crystal & space group & system & method & result & lab value \\
\hline
KMg4Sb3 & R-3m & - & HSE & calculated minimum direct band gap 1.354 eV; hole conductivity effective mass (directional harmonic mean) 0.293 m0 & - \\
triclinic C24H20ClNO2Se2 & No. 2 & - & mTASK & calculated minimum direct band gap 1.264 eV & - \\
triclinic C28 F14 S2 & No. 2 & - & vdW-DF3-opt1 & calculated minimum direct band gap 1.635 eV & - \\
rhombohedral Cd1 Cl6 K2 Sn1 & No. 146 & - & GW (G0W0 from r2SCAN) & calculated minimum direct band gap 4.698 eV & - \\
KTlAu2I4 & I222 & - & r²SCAN & calculated minimum direct band gap 2.908 eV & - \\
alpha-CaF2 & - & - & HSE03 & calculated minimum direct band gap 9.341 eV; hole conductivity effective mass (directional harmonic mean) 1.960 m0 & smallest direct gap = 12.1 eV (far-UV reflectance) \\
monoclinic C5 Fe1 Se5 & No. 15 & - & GW (G0W0 from r2SCAN) & calculated minimum direct band gap 2.854 eV & - \\
orthorhombic ordered Ge0.5Si0.5O2 & No. 65 & on the lattice of SnSiO4 & HSE & calculated minimum direct band gap 3.206 eV; Hill shear modulus 114.8 GPa; VRH Young's modulus 263.5 GPa; Poisson's ratio from the Hill-averaged bulk and shear moduli 0.147; v_L (polycrystal) 7.722 km s⁻¹; polycrystalline shear wave velocity 4.966 km s⁻¹ & - \\